Calculated properties

Q: What does DFT (PBEsol) give for rhombohedral Mo3Si4C7 (R3m) (under 5 GPa) (remark: doubtful: the average over energy may be far from the value at the Fermi level itself, and can even change the other way)?
A: The DOS within ~0.4 eV of E_F is 0.352 states/eV per atom.

Q: What does DFT (r2SCAN) give for monoclinic intermetallic Nb3W7 (C2/m)?
A: The ⟨d_NN⟩ (W site, 8-fold coordination) is 2.775 Å.

Task: estimate the MACE-MPA-0 (machine-learned potential) result for hexagonal intermetallic Hf2Zr2Al3 (P6/mmm).
Answer: ΔE_f -0.4 eV per atom

Task: estimate the DFT (PBEsol) result for orthorhombic cesium thallium fluoride CsTlF2 (Amm2) (remark: without LO-TO splitting).
Answer: ω_max(Γ) 244 cm-1

Q: What does DFT (r2SCAN) give for orthorhombic Ge3SeTe2 (Pmmn) (ε_biax = +1% in the (100) plane)?
A: The energy difference ΔE with respect to the unstrained lattice is 0.608 meV/atom and the mean in-plane stress σ_∥ (positive = tensile) is 0.514 GPa.

Task: estimate the DFT (r2SCAN) result for rhombohedral MnGe3Te4 (R-3m).
Answer: highest spin moment of any atom 4.364 Bohr magnetons

Task: estimate the HSE06+D3 result for triclinic C16H2Br2F10N4 (P-1) (under 2 GPa).
Answer: cell volume per atom 11 Å3/atom
In experiments on C16H2Br2F10N4 (P-1) at ambient pressure, the volume is 12.45 Å³/atom (100 K, diffraction).

Q: What does M11 give for hexagonal Bi2Si3O9 (P6_3/m) (-2.4% [1-100] uniaxial strain)?
A: The calculated direct gap E_g,dir is 10.53 eV.

Q: What does SevenNet-0 (machine-learned potential) give for MnNi5Ga4 (P4/mmm) (at 10 GPa) (remark: doubtful: it relaxed to a cell whose proportions differ from the given one's by over 8%)?
A: The cell volume per atom is 12 Å3/atom.

Task: estimate the DFT (r2SCAN) result for Zn5HgSe3Te3 (P3m1) (at 1 GPa).
Answer: relative volume variation -1.820 %

Task: estimate the DFT (PBEsol) result for wurtzite HgTe.
Answer: elastic stiffness constant C44 11.33 GPa, Poisson's ratio ν_H in the Hill approximation 0.354, aggregate compressional wave velocity V_P 2.774 km s⁻¹, S-wave velocity of the polycrystalline material 1.320 km s⁻¹ and Θ_D (elastic) 135.5 K
In experiments on HgTe (F-43m), the Poisson's ratio is 0.344 (isotropic average of measured elastic constants), the longitudinal speed of sound is 2.76 km/s (298 K) and the Debye temperature is 147 K.

Q: What does MACE-MPA-0 (machine-learned potential) give for orthorhombic titanium nickel silicide TiNi2Si6 (Immm) (remark: without LO-TO splitting)?
A: The ω_max(Γ) is 331 cm-1.